Computed values

HSE06 hybrid DFT gives Ru2TaZr (space group P4/mmm) an electronic density of states near the Fermi level (within about 0.2 eV) of 0.578 states/eV per atom, an average Fermi velocity of 4.604 10⁵ m/s, a VRH shear modulus G of 92.93 GPa, a Young's modulus E in the Hill approximation of 245.1 GPa, a second-order elastic constant C11 of 437.3 GPa and a second-order elastic constant C12 of 109.8 GPa.
DFT (PBEsol) predicts that CrPbF6 (space group R-3) (remark: doubtful) has a cell volume per atom of 15 A^3/atom.
rVV10 predicts that BiZnI (space group Cmcm) has a cell volume per atom of 37 A^3/atom.
r2SCAN meta-GGA gives InCu2Mg3 (space group P4/mmm) (on the lattice of Mg3Au2In) an electronic density of states near the Fermi level (within about 0.2 eV) of 0.302 states/eV per atom.
DFT (PBEsol) predicts that AlZnCa4 (space group P4/mmm) (remark: without LO-TO splitting) has a highest-frequency Γ mode without LO–TO splitting of 219 cm^-1.
r2SCAN+rVV10 gives SnSe2 (space group R-3m) (at 1.5 GPa) a cell volume per atom of 25 A^3/atom. Experimentally, SnSe2 (P-3m1) at ambient pressure has a volume of 25.74 Å³/atom (diffraction).
DFT (PBEsol) predicts that ZnMgK2STe2 (space group Cm) has a bulk modulus of 22 GPa.
SOGGA gives Ni2Nb (space group Immm) a lowest optical phonon frequency at Γ (imaginary shown as negative) of 172.6 cm^-1.
PET-MAD-S 1.6+D3(BJ) (machine-learned potential) predicts that Sn3Rh3Zr3Li2Na (space group Imm2) (at 9 GPa) has a lowest optical phonon frequency at Γ (imaginary shown as negative) of 87.66 cm^-1.
DFT-LDA predicts that NbPtAl2 (space group P4/mmm) (+1.5% uniaxial strain along [001], other dimensions held) has a theoretical band-gap energy of 0.0 eV.
HISS predicts that ordered Zn0.5Cd0.5S0.5Se0.5 (space group Cm) (-1% biaxial strain in the (001) plane) has a theoretical smallest direct gap of 2.545 eV. When Zn0.5Cd0.5S0.5Se0.5 (wurtzite, P63mc) is measured, the band gap is 2.43 eV (film, 300 K, optical transmission).
r2SCAN meta-GGA gives Zn2OSe (space group I-42d) a lowest optical phonon frequency at Γ (imaginary shown as negative) of 86.20 cm^-1.
DFT (PBEsol) gives ordered CoAlSi0.5Ge0.5 (space group Imma) a formation energy of -0.4 eV per atom.
HSE06 hybrid DFT predicts that Tl2PdBr6 (space group Fm-3m) (remark: without LO-TO splitting) has a highest-frequency Γ mode without LO–TO splitting of 266 cm^-1.
r2SCAN+rVV10 predicts that RhSrF6 (space group R-3) has a net spin moment of 0.1 μB/atom.
SCAN gives PtAg5 (space group P-6m2) an electronic density of states near the Fermi level (within about 0.2 eV) of 0.316 states/eV per atom.
r2SCAN+D3(BJ) gives tellurium disulfide (space group R-3m) (+2.4% uniaxial strain along [11-20]) an E_strain of 3.733 meV/atom and a uniaxial normal stress (compression negative) of 2.007 GPa.
BEEF-vdW gives Zr3NbGa2N2 (space group P3m1) an electronic density of states near the Fermi level (within about 0.2 eV) of 0.486 states/eV per atom.
r2SCAN+rVV10 predicts that Sc5YSe3S3 (space group Cm) has an electronic density of states near the Fermi level (within about 0.4 eV) of 0.311 states/eV per atom and a mixing energy relative to Sc2SeS and Y2SeS in the R3m structure of 20.62 meV/atom.
HSE06 hybrid DFT predicts that TiNbSi (space group P-62m) has a cell volume per atom of 16 A^3/atom.
SOGGA11 predicts that ordered In0.8Ga0.2P0.6Sb0.4 (space group R3m) (at 8 GPa) has a lowest optical phonon frequency at Γ (imaginary shown as negative) of -27.41 cm^-1.
DFT (PBEsol) gives PbSn2Si5 (space group P-42m) a lowest optical phonon frequency at Γ (imaginary shown as negative) of 50.96 cm^-1.
optB88-vdW gives rhombohedral barium bismuthate (+3.38% shear strain between [1-100] and [0001]) (remark: doubtful: the cells may differ in a second way, such as a distortion that only some of them made, so their differences needn't come from the stated change; without LO-TO splitting) a highest-frequency Γ mode without LO–TO splitting of 455 cm^-1. Experiment gives unstrained BaBiO3 (monoclinic distorted perovskite, C2/m) a highest zone-centre phonon of 570 cm⁻¹ (Raman scattering).
HSE06 hybrid DFT predicts that Ta2NbMo3C3 (space group P3m1) (remark: doubtful: it includes the strain energy of another functional's geometry) has a formation energy of -0.4 eV per atom.
r2SCAN meta-GGA gives InB4N5 (space group Imm2) a theoretical band-gap energy of 2.3 eV.
EDIP (force field) predicts that 4H-silicon carbide (+3% biaxial strain in the (10-10) plane) has a cell volume per atom of 11 A^3/atom. Experimentally, unstrained SiC (27-layer polytype, R3m) has a volume of 10.34 Å³/atom (diffraction).
DFT-LDA predicts that magnesium tungstate (space group Cmcm) has a hole conductivity effective mass (directional harmonic mean) of 1.431 m_e.
SevenNet-0 (machine-learned potential) gives In2AgAsS2 (space group I-4m2) (at 1 GPa) a lowest optical phonon frequency at Γ (imaginary shown as negative) of 33.20 cm^-1.
HSE06 hybrid DFT gives Fe2LiIO6 (space group R3) (on the lattice of LiNi2IO6) a theoretical smallest direct gap of 2.828 eV and a maximum site-projected spin moment of 4.065 μB.
HSE12 gives D019 Ir3Mo (remark: doubtful) an electronic density of states near the Fermi level (within about 0.2 eV) of 0.396 states/eV per atom.
HSE06 hybrid DFT gives AuAg2 (space group I4/mmm) (on the lattice of Pd2Au) an electronic density of states near the Fermi level (within about 0.2 eV) of 0.182 states/eV per atom and an average Fermi velocity of 15.06 10⁵ m/s.
rev-vdW-DF2 predicts that Bi2PbS4 (space group R-3m) has a theoretical band-gap energy of 0.6 eV.